Simulation summary

When O12TiTl2W3 in R-3m is calculated with HSE06, the calculated min. direct gap is 3.94 eV, the calculated E_gap with SO coupling is 3.74 eV and the calculated Eg^dir (with SOC) is 3.86 eV.

We ran r2SCAN + spin-orbit coupling on BaCoLi2O4 in I-42m and found that its anisotropy constant K is 0.10 MJ/m³, its magnetocrystalline anisotropy (MCA) is 0.065 meV per magnetic atom, its magnetic anisotropy field HK is 0.45 T, its magnetic hardness parameter κ is 0.63, its theoretical maximum energy product is 63 kJ/m³ and its spin contribution to the magnetization is 0.56 T.

We ran r²SCAN on MnTi2 in Cmcm and found that its Drude plasma energy ħΩ_p is 3.67 eV, its rms band velocity at the Fermi level is 3.13 ×10⁵ m/s, its bulk resistivity × electron mean free path is 12.3 ×10⁻¹⁶ Ω m², its lowest Drude plasma frequency is 1.95 eV, its largest principal plasma frequency is 4.60 eV and its ρλ along the most favorable axis is 7.66 ×10⁻¹⁶ Ω m².

When C5H4O3N2 in Cmc2_1 is calculated with r2SCAN+rVV10, the H–N nearest-neighbor distance is 1.03 angstrom, the C–H nearest-neighbor distance is 1.09 angstrom, the C–O nearest-neighbor distance is 1.22 angstrom and the shortest C–C bond length is 1.38 angstrom.

We ran r2SCAN+rVV10 on BiTe5Y5 in C2/m and found that its Y–Te nearest-neighbor distance is 3.02 angstrom and its Y–Bi nearest-neighbor distance is 3.08 angstrom.

When Rb5GaAs2 in R-3m is calculated with HSE06, the calculated energy gap is 0.0 eV.

Experimentally, BiO2 (P21/m) has a volume of 23.80 Å³/atom (298 K, diffraction). When BiO2 in I4/m is calculated with r²SCAN, the volume is 20 Å3/atom.

When K2MgMo4O16Zr in C2/m is calculated with r²SCAN, the me* (DOS) is 4.0 m₀, the CB effective density of states at 300 K is 2e+20 per cm³, the energy separation to the next conduction band is 0.31 eV, the mh is 7.5 m₀, the hole density-of-states effective mass is 8.0 m₀ and the Nv at 300 K is 5.7e+20 per cm³.